Simulation summary

w-boron nitride (P6_3mc), -2.4% uniaxial strain along [1-100]
functional: PBE
remark: without LO-TO splitting
top optical phonon: 1127 cm-1
expt.: unstrained BN (hexagonal, P63/mmc): highest zone-centre phonon = 1370 cm⁻¹ (Lorentz oscillator parameters from literature infrared data)

cristobalite-like boron phosphate, +1.6% biaxial strain in the (001) plane, other dimensions held
functional: PBEsol
remark: without LO-TO splitting
top optical phonon: 1104 cm-1

hexagonal perovskite rubidium nickel chloride, -2.25% biaxial strain in the (0001) plane
functional: PBE
remark: without LO-TO splitting
top optical phonon: 274 cm-1

monoclinic As2H2Ni2O10Pb (C2/m)
functional: PET-OMat-S (machine-learned potential)
remark: not the ground state; without LO-TO splitting
top optical phonon: 3422 cm-1

trigonal Mo2Nb (P-3m1)
functional: PBEsol
remark: without LO-TO splitting
top optical phonon: 240 cm-1

tetragonal Co4CuNi3 (P-4m2)
functional: MACE-MPA-0 (machine-learned potential)
remark: without LO-TO splitting
top optical phonon: 256 cm-1

WO3 (Pm-3m)
functional: PBE+rVV10L
remark: without LO-TO splitting
top optical phonon: 569 cm-1

cubic TiS2 (Fd-3m), at 2 GPa
functional: GFN1-xTB (tight binding)
remark: without LO-TO splitting
top optical phonon: 350 cm-1

rhombohedral Ag3Co (R-3m)
functional: EAM (force field)
remark: without LO-TO splitting
top optical phonon: 226 cm-1

tetragonal LiNbO6Sb2 (P4mm)
functional: PBE+D3(BJ)
remark: without LO-TO splitting
top optical phonon: 783 cm-1

tetragonal ordered Mg0.5Zn0.5Te (P-4m2), +3% biaxial strain in the (001) plane, other dimensions held
functional: PBEsol
remark: without LO-TO splitting
top optical phonon: 250 cm-1

graphite (C) (P63/mmc), -1.6% biaxial strain in the (0001) plane
functional: LDA
remark: without LO-TO splitting
top optical phonon: 1708 cm-1
expt.: unstrained C (graphite, P63/mmc): highest zone-centre phonon = 1588 cm⁻¹ (E2u intralayer mode, IR active, infrared reflectance)

α-MgCl2 (R-3m), +3% biaxial strain in the (0001) plane, other dimensions held
functional: PBE+D3(BJ)
remark: without LO-TO splitting
top optical phonon: 322 cm-1

TaAs2 (I4/mmm)
functional: PBE
remark: without LO-TO splitting
top optical phonon: 208 cm-1
expt.: TaAs2 (C2/m): highest zone-centre phonon = 286 cm⁻¹ (by Raman scattering, on a single crystal)

orthorhombic N2TaV (Pmm2)
functional: MACE-MPA-0 (machine-learned potential)
remark: without LO-TO splitting
top optical phonon: 499 cm-1

SSeW, isolated sheet
functional: WC
remark: without LO-TO splitting
top optical phonon: 414 cm-1